Simulation summary

zinc blende MgO, in the unit cell of ZnO / PBEsol / low-frequency dielectric constant 5.8 [observed: unstrained MgO (cubic, Fm-3m): static permittivity 9.65 (298 K)]
orthorhombic ordered Ge0.5Si0.5O2 (Cmmm, no. 65), ε_[010] = +1%, uniaxial / PBE / low-frequency dielectric constant 14.4
ZnTe (F-43m), -3% biaxial strain in the (110) plane / PBE (remark: doubtful) / low-frequency dielectric constant 11.6 [observed: unstrained ZnTe (zincblende, F-43m): static permittivity 10.4]
HfTiZr2O8 (I-42m) / PBE / low-frequency dielectric constant 38.7
trigonal BrCl2Cs3 (P-3m1, no. 164) / PBE / low-frequency dielectric constant 10.4
hexagonal HgO / PBE+D3(BJ) (remark: doubtful) / low-frequency dielectric constant 12.1 [observed: HgO (Pnma): static permittivity 9.4 (298 K, yellow form, at 100 kHz)]
trigonal ordered Ga0.5Al0.5P (P3m1, no. 156) / PBEsol / low-frequency dielectric constant 11.6
anhydrite (CaSO4) (Cmcm), +1% biaxial strain in the (100) plane / PBEsol / low-frequency dielectric constant 7.4 [observed: unstrained CaSO4 (Cmcm): static permittivity 5.66]
Al3PAs2 (P3m1) / PBE / low-frequency dielectric constant 11.2
AgYO2 (P63/mmc) / PBEsol / low-frequency dielectric constant 10.6
tetragonal Al3BiSb2 (I-4m2, no. 119) / PBE (remark: doubtful) / low-frequency dielectric constant 17.7
YAlO3 (R32), at 2 GPa / PBEsol / low-frequency dielectric constant 17.7 [observed: YAlO3 (Pnma) at ambient pressure: static permittivity 16 (298 K)]
rhombohedral ordered Mg0.5Zn0.5O (R3m, no. 160), under biaxial strain of -1.6% in the (0001) plane / PBEsol / low-frequency dielectric constant 7.3
cubic Ge3N4 (Fd-3m, no. 227), in the unit cell of Si3N4 / PBE / low-frequency dielectric constant 12.1 [observed: Ge3N4 (amorphous): static permittivity 8 (film, vapor deposited, average over growth temperatures)]
ferruccite (BF4Na), (001)-plane biaxial strain: +2%, cell clamped out of plane / PBE / low-frequency dielectric constant 5.6
cubic Ba2O6SnTi (Fm-3m, no. 225), under biaxial strain of +1.2% in the (001) plane / PBEsol / low-frequency dielectric constant 36.2
trigonal ordered Mg0.5Zn0.5Te (P3m1, no. 156) / PBEsol (remark: doubtful) / low-frequency dielectric constant 9.8
trigonal Al2As3Ga (P3m1, no. 156) / PBEsol (remark: doubtful) / low-frequency dielectric constant 12.8
tetragonal F2Mg, under biaxial strain of -2.4% in the (001) plane / r2SCAN+D3(BJ) / low-frequency dielectric constant 5.1 [observed: unstrained F2Mg (P42/mnm): static permittivity 5.1]
cubic PtSnZr (F-43m, no. 216) / r2SCAN / low-frequency dielectric constant 19.7
trigonal F6Rb2Sn (P-3m1, no. 164) / PBE / low-frequency dielectric constant 8.3
tetragonal Mg2O3Zn (I4/mmm, no. 139), under +3% shear between [001] and [110] / PBEsol / low-frequency dielectric constant 13.8
rhombohedral BaTiO3 (R3m), -2% biaxial strain in the (0001) plane / PBE / low-frequency dielectric constant 36.4 [observed: unstrained BaTiO3 (trigonal perovskite, R3m): static permittivity 500 (173 to 203 K, approximate, below 100 MHz)]
orthorhombic ordered Hf0.5Zr0.5O2 (Cmmm, no. 65), under biaxial strain of -2% in the (001) plane / PBEsol / low-frequency dielectric constant 29.9 [observed: Hf0.5Zr0.5O2 (alloy, mixed orthorhombic/tetragonal): static permittivity 61 (298 K, 10 nm ALD film, oxygen-deficient (0.1 s ozone dose), 1 kHz, zero bias, small-signal capacitance)]
α-Li3N, ε_[0001] = +1%, uniaxial / PBEsol (remark: doubtful) / low-frequency dielectric constant 10.9 [observed: unstrained Li3N (P6/mmm): static permittivity 6 (along c, infrared reflectivity)]
Janus SSeSn / PBE+D3(BJ) (remark: doubtful) / low-frequency dielectric constant 18.3
rhombohedral STeW (R3m, no. 160), (0001)-plane biaxial strain: +1%, cell clamped out of plane / PBE+D3(BJ) / low-frequency dielectric constant 15.7
SnSi4C5 (I-4m2), +1.5% biaxial strain in the (001) plane, other dimensions held / PBE (remark: doubtful) / low-frequency dielectric constant 11.5
rhombohedral N4Si2Zr (R3m, no. 160), under biaxial strain of +2.4% in the (0001) plane / PBEsol / low-frequency dielectric constant 26.6
rutile GeO2 (P42/mnm) / PBE (remark: doubtful) / low-frequency dielectric constant 15.6 [observed: static permittivity 14.5 (single crystal, in the basal plane, infrared reflectance)]
tetragonal Ga2S2Te (I41md, no. 109) / PBE / low-frequency dielectric constant 9.2
cubic ordered Ga0.75Al0.25N (P-43m, no. 215), ε_[111] = -1%, uniaxial / PBE / low-frequency dielectric constant 10.1